Simulation summary

half-Heusler SnCuMg (110) surface
functional: DFT-r2SCAN
work function: 4.29 eV

CrPt2 (space group Cmmm)
functional: DFT-r2SCAN
K0: 220 GPa

RuMgO₄ (110) surface (space group P2/c)
functional: DFT-r2SCAN
surface energy: 0.77 J/m²

Ti5Mn7 (space group P-3m1), (10-10) surface
functional: DFT-r2SCAN
surface energy: 2.11 J/m²

Ba₈Sr₇ZrO₃₂ (space group P1)
functional: DFT-r2SCAN
maximum local magnetic moment: 0.65 μ_B
magnetization: 0.00 T
energy change from FM to the most stable non-FM ordering: -10 meV per magnetic atom

ScInTe3 (space group Cmc21)
functional: DFT-HSE06
calculated minimum direct band gap: 1.22 eV

AlInAuCuSe₄ (space group I-4)
functional: HSE06+D3
remark: with spin-orbit coupling
energy above the lowest-energy combination of other phases: 51 meV/atom

InPbTe₂ (10-14) surface (space group R-3m)
functional: r²SCAN+rVV10
surface energy: 0.36 J/m²

CaScO₄B (210) surface (space group Pnma)
functional: DFT-r2SCAN
H₂O adsorption energy (ΔE_ads) at a cationic metal or metalloid center: -1.13 eV
NH₃ adsorption energy (ΔE_ads) at a cationic metal or metalloid center: -0.97 eV
E_ads(H₂O) − E_ads(NH₃) on a metal or metalloid ion: -0.16 eV

NiSi₃₅C₃₆ (space group P3m1)
functional: DFT-r2SCAN
density ρ: 3.28 g cm⁻³
energy above the lowest-energy combination of other phases: 64 meV/atom
cohesive energy of the solid: 6.38 eV per atom
DOS at the Fermi level: 0.04 per eV per atom

ScGaO3 (space group C2/m)
functional: DFT-PBEsol
K0: 153 GPa

Ni₃W (space group Pmmn)
functional: r²SCAN+rVV10
shear modulus: 110 GPa
Young's modulus (Y): 291 GPa

Cs₂Te₄O₉ (space group I-42d)
functional: DFT-r2SCAN
static relative permittivity: 31.1

YSI (space group Pmmn)
functional: optB86b-vdW
density ρ: 4.09 g cm⁻³
energy above the lowest-energy combination of other phases: 5 meV/atom
measured: YSI (hexagonal): density = 4.03 g/cm³ (X-ray density)

GeAsSe (space group Pnna)
functional: HSE06+D3
total magnetic moment per atom: 0.00 Bohr magnetons per atom

In15ReSe16S8 (space group P1)
functional: r²SCAN+rVV10
ΔEf: -0.53 eV per atom

perovskite-type Rh₃YB (space group Pm-3m)
functional: DFT-r2SCAN
density ρ: 9.32 g cm⁻³
energy above the lowest-energy combination of other phases: -52 meV/atom
cohesive energy of the solid: 6.15 eV per atom
DOS at the Fermi level: 0.60 per eV per atom

GeCN₃H₆I₃ (space group P2₁/c)
functional: r²SCAN+rVV10
cell volume per atom: 18.1 Å^3/atom
measured: volume = 18.71 Å³/atom (293 K, diffraction)

Al₂La₄O (space group I4/mmm)
functional: DFT-r2SCAN
elongation of the equilibrium morphology: 1
equilibrium crystal shape (ECS) flatness: 1.25
area fraction of the dominant facet family in the Wulff shape: 27 %
⟨γ⟩_Wulff: 0.77 J/m²
formation energy E_f of 5 nm NPs: -0.872 eV per atom
Wulff shape sphericity Ψ: 0.95

InHgCuTe₃ (space group C222₁)
functional: r²SCAN+rVV10
density ρ: 6.71 g cm⁻³
energy above the lowest-energy combination of other phases: 1 meV/atom
cohesive energy of the solid: 2.76 eV per atom

FeNb₂B₂ (space group P4/mbm)
functional: DFT-r2SCAN
total magnetic moment per atom: 0.00 Bohr magnetons per atom

Sc₁₇B₃₆Te (space group R-3m)
functional: DFT-r2SCAN
total magnetic moment per atom: 0.00 Bohr magnetons per atom

Sn₈MnMg₇Cu₁₆Te₃₂ (space group I-42m)
functional: r²SCAN+rVV10
cell volume per atom: 29.4 Å^3/atom

MnGe₂I₆ (space group P-31m), scheme: MBD-FI, parts: layers
functional: HSE06+TS (on r²SCAN+U+rVV10's structures)
exfoliation energy from HSE06 with the Tkatchenko–Scheffler correction: 12.3 meV Å⁻²

C₄S₂F₁₂ (10-4) surface (space group P2₁/c)
functional: r²SCAN+rVV10
surface energy: 0.14 J/m²

BiCd2O2(AsO4) (space group Cmc21)
functional: DFT-HSE06
calculated minimum direct band gap: 3.73 eV

AlSe (0001) surface (space group P6₃/mmc)
functional: band alignment (HSE06, as a correction to r²SCAN+rVV10)
band-edge margin for hydrogen production at pH 7 with the HSE06 hybrid functional: 0.05 eV
OER driving force of photogenerated holes at pH 7 from HSE06: 0.34 eV
lower of the HER and OER driving forces at pH 7 for the most stable facet (HSE06): 0.05 eV

SnCoZr (11-21) surface (space group P-62m)
functional: DFT-r2SCAN
remark: on the ZrCo side of (11−21), O next to Zr, H to Co and Zr
r2SCAN H₂O* dissociation barrier: 0.40 eV
energy of dissociatively adsorbed H₂O with adjacent fragments, using the r²SCAN functional: -2.38 eV
r2SCAN transition-state energy for H₂O dissociation: -0.519 eV

InCdPS (space group R3m), cobalt dopant on an indium site (CoIn)
functional: the study of a defect (r²SCAN+rVV10, against HSE06's band edges)
E_form (mid-gap Fermi level, growth conditions favoring the defect): 1.91 eV

TlNi₆Y₁₂ (space group Im-3)
functional: DFT-r2SCAN
cell volume per atom: 24.2 Å^3/atom

MgHg2Cd2Te5 (space group I-4m2), interstitial Cl
functional: r²SCAN+rVV10, against HSE06's band edges
donor depth below Ec: 0.64 eV
acceptor ionisation energy (EA − EV): 0.41 eV
depth of the deepest CTL from the closest band edge: 0.41 eV

TaGdSi (space group P4/nmm)
functional: DFT-r2SCAN
maximum local magnetic moment: 7.27 μ_B
magnetization: 1.42 T
magnitude of the spin polarisation of the Fermi-level density of states: 36 %
energy change from FM to the most stable non-FM ordering: 19 meV per magnetic atom